DFT results

Nb2RuCu [P4/mmm] by PBEsol → volume 15.1 Å^3/atom
Ge3STe2 [I4/mmm] by MACE-MPA-0 (machine-learned potential) → volume 24.8 Å^3/atom
nickel (Ni), uniaxial strain ∥ [110]: -2.25% by PBEsol → volume 10.3 Å^3/atom; vs experiment: unstrained Ni (Fm-3m): volume 10.94 Å³/atom (293 K, diffraction)
In₂Ga₃As₅ [R3m] by PET-OMat-S (machine-learned potential) → volume 26.2 Å^3/atom
K2AgVSe4 [Fddd] by PBEsol → volume 27.7 Å^3/atom; vs experiment: volume 28.67 Å³/atom (diffraction)
GaB3N2P2 [Pmm2] by PBE+D3(BJ) → volume 13.6 Å^3/atom
w-boron nitride [P6₃mc], biaxially strained by -1.5% in the (0001) plane by PBEsol → volume 5.7 Å^3/atom; vs experiment: unstrained BN (F-43m): volume 5.91 Å³/atom (diffraction)
Nb₂Mo₂S₅Se₃ [P3m1], biaxially strained by +2.4% in the (0001) plane by r2SCAN+D3(BJ) → volume 20.3 Å^3/atom
Al8Te3Se3S2 [P3m1] by MACE-MPA-0+D3(BJ) (machine-learned potential) → volume 26.0 Å^3/atom
TaSiC₂ [P3m1], P3m1 ordering, 12% unlike pairs by PBE → volume 12.4 Å^3/atom
Bi₆TeSe₅ [P3m1], biaxially strained by -1.5% in the (0001) plane by PBE+D3(BJ) → volume 29.5 Å^3/atom
Cu₂Al₃ [P3̄m1], biaxially strained by -0.8% in the (0001) plane by PBE → volume 14.8 Å^3/atom
TaNbO₅ [Pm], biaxially strained by +1% in the (001) plane by PET-OMat-S (machine-learned potential) → volume 14.5 Å^3/atom
ReMoO₆ [P4mm], uniaxial strain ∥ [100]: +2% by PBEsol → volume 13.6 Å^3/atom
body-centered tetragonal indium by PBEsol → volume 25.6 Å^3/atom; vs experiment: volume 26.02 Å³/atom (diffraction)
MnCoSb₂As₂ [Pm] by PBE → volume 18.8 Å^3/atom
Ni₄SiGe₃ [Pm], at 3 GPa by PET-OMAD-S (machine-learned potential) → volume 12.5 Å^3/atom
Ba₃SnS₅ [I4/mcm], biaxially strained by +1% in the (001) plane by PBEsol → volume 28.2 Å^3/atom
GeSi₅C₆ [P31m] by PET-OMAD-S+D3(BJ) (machine-learned potential) → volume 10.4 Å^3/atom
TaNbC [P3m1] by r²SCAN → volume 14.0 Å^3/atom
orthorhombic barium orthosilicate, at 8 GPa by rigid-ion Morse (force field) → volume 15.0 Å^3/atom; vs experiment: Ba2SiO4 (Pnma) at ambient pressure: volume 15.84 Å³/atom (diffraction)
gamma-Si3N4 [Fd-3m], at 15 GPa by SevenNet-0+D3(BJ) (machine-learned potential) → volume 8.0 Å^3/atom; vs experiment: Si3N4 (P63/m) at ambient pressure: volume 10.42 Å³/atom (diffraction)
Ga₄NPAs₂ [R3m] by PET-OMat-S (machine-learned potential) → volume 19.9 Å^3/atom
YScInN₃ [P3m1] by PBEsol → volume 12.6 Å^3/atom
SrBiFeMnO₆ [R3] by PET-OMat-S (machine-learned potential) → volume 12.1 Å^3/atom
monoclinic hafnium oxide, biaxially strained by +1% in the (001) plane by PBE → volume 11.8 Å^3/atom; vs experiment: unstrained HfO2 (P21/c): volume 11.53 Å³/atom (diffraction)
Cd₂SSe [P4̄m2] by Stillinger-Weber (force field) → volume 26.2 Å^3/atom
GaLuO3 [R32] by MACE-MPA-0+D3(BJ) (machine-learned potential) → volume 11.6 Å^3/atom
Sr2GaTaO6 [Fm-3m], +1% biaxial strain in the (110) plane by PET-OMat-S (machine-learned potential) → volume 12.9 Å^3/atom; vs experiment: unstrained Sr2GaTaO6 (I4/m): volume 12.27 Å³/atom (298 K, diffraction)
In₄Se₃S [P3m1], P3m1 ordering, 0% unlike pairs by PET-OMAD-S+D3(BJ) (machine-learned potential) → volume 26.6 Å^3/atom
Bi2STe2 [R3m] by PBE+D3(BJ) → volume 30.4 Å^3/atom; vs experiment: Bi2STe2 (R-3m): volume 32.29 Å³/atom (diffraction)
RuTiAl₂ [Fm3̄m] by MACE-MPA-0 (machine-learned potential) → volume 14.7 Å^3/atom